Computed values

gallium dichloride (space group Pnna, #52); DFT-PBEsol (remark: without LO-TO splitting); highest-frequency Γ mode without LO–TO splitting 374 cm⁻¹
Fe₃Mn₃Ni₄ (space group P4/mmm, #123); MEAM (force field) (remark: without LO-TO splitting); highest-frequency Γ mode without LO–TO splitting 265 cm⁻¹
BaCuO₄Zr (space group I4mm, #107); MACE-MPA-0 (machine-learned potential) (remark: without LO-TO splitting); highest-frequency Γ mode without LO–TO splitting 583 cm⁻¹
carbon, 2D form, +0.8% in-plane biaxial strain; DFT-PBE (remark: without LO-TO splitting); highest-frequency Γ mode without LO–TO splitting 1518 cm⁻¹
rock-salt cesium fluoride (space group Fm3̄m, #225); DFT-PBEsol (remark: without LO-TO splitting); highest-frequency Γ mode without LO–TO splitting 119 cm⁻¹; vs measured: CsF (Fm-3m): highest zone-centre phonon = 127 cm⁻¹ (film, far-infrared transmission)
GePdTi (space group P4/nmm, #129); SevenNet-l3i5 (machine-learned potential) (remark: without LO-TO splitting); highest-frequency Γ mode without LO–TO splitting 249 cm⁻¹
GeSi₂Sn (space group P4̄m2, #115), +1% equibiaxial strain in (110); GFN1-xTB (tight binding) (remark: without LO-TO splitting); highest-frequency Γ mode without LO–TO splitting 348 cm⁻¹
trigonal Te (space group P3121), +1.5% biaxial strain in the (10-10) plane; PBEsol+D3 (remark: without LO-TO splitting); highest-frequency Γ mode without LO–TO splitting 122 cm⁻¹; vs measured: unstrained Te (crystalline tellurium, P3121): highest zone-centre phonon = 142 cm⁻¹ (Raman scattering)
RbNiFeAs2 (space group I-4m2); PET-OMat-S (machine-learned potential) (remark: without LO-TO splitting); highest-frequency Γ mode without LO–TO splitting 294 cm⁻¹
boron nitride, 2D form; DFT-PBE (remark: without LO-TO splitting); highest-frequency Γ mode without LO–TO splitting 1339 cm⁻¹
wurtzite gallium arsenide, uniaxial [11̄00] strain of -2.4%; PBEsol+D3(BJ) (remark: without LO-TO splitting); highest-frequency Γ mode without LO–TO splitting 282 cm⁻¹; vs measured: GaAs (P63mc): highest zone-centre phonon = 267 cm⁻¹ (nanostructure, Raman scattering at room temperature)
La₂O₅TeTi₂ (space group P4/mmm, #123); MACE-MPA-0 (machine-learned potential) (remark: without LO-TO splitting); highest-frequency Γ mode without LO–TO splitting 628 cm⁻¹
cubic perovskite MoO₃Pb (space group Pm3̄m, #221), at 6 gigapascals; PET-OMAD-S (machine-learned potential) (remark: without LO-TO splitting); highest-frequency Γ mode without LO–TO splitting 609 cm⁻¹
h-MgO (space group P63/mmc), -2.4% biaxial strain in the (11-20) plane; DFT-PBEsol (remark: without LO-TO splitting); highest-frequency Γ mode without LO–TO splitting 584 cm⁻¹; vs measured: unstrained MgO (rocksalt, Fm-3m): highest zone-centre phonon = 396.5 cm⁻¹ (single crystal, 295 K, infrared reflectance)
orthorhombic tridymite (silica) (space group C222₁, #20), uniaxial [100] strain of +1.6%; SevenNet-l3i5+D3(BJ) (machine-learned potential) (remark: without LO-TO splitting); highest-frequency Γ mode without LO–TO splitting 1219 cm⁻¹; vs measured: unstrained SiO2 (rutile (stishovite), P42/mnm): highest zone-centre phonon = 967 cm⁻¹ (Raman scattering)
ZrSiTe (space group P4/nmm), +0.5% biaxial strain in the (100) plane; PBE+D3(BJ) (remark: without LO-TO splitting); highest-frequency Γ mode without LO–TO splitting 339 cm⁻¹
MnO₆Ti₂Zn (space group R3, #146); MACE-MPA-0 (machine-learned potential) (remark: without LO-TO splitting); highest-frequency Γ mode without LO–TO splitting 671 cm⁻¹
CsCl-type RhY; SevenNet-l3i5 (machine-learned potential) (remark: without LO-TO splitting); highest-frequency Γ mode without LO–TO splitting 125 cm⁻¹
yttrium phosphide (space group Fm3̄m, #225); DFT-PBEsol (remark: without LO-TO splitting); highest-frequency Γ mode without LO–TO splitting 256 cm⁻¹
InAlAsSb (space group P3m1); DFT (LDA) (remark: without LO-TO splitting); highest-frequency Γ mode without LO–TO splitting 300 cm⁻¹
S₄TaW, 2D form, +1.2% in-plane biaxial strain; DFT-PBE (remark: without LO-TO splitting); highest-frequency Γ mode without LO–TO splitting 386 cm⁻¹
O₈SiSnTi₂ (space group Pmmm, #47); DFT-PBEsol (remark: without LO-TO splitting); highest-frequency Γ mode without LO–TO splitting 857 cm⁻¹
MgSnN2 (space group P3m1); DFT-PBEsol (remark: without LO-TO splitting); highest-frequency Γ mode without LO–TO splitting 662 cm⁻¹
N₂ScY (space group P4/mmm, #123); DFT-PBE (remark: without LO-TO splitting); highest-frequency Γ mode without LO–TO splitting 512 cm⁻¹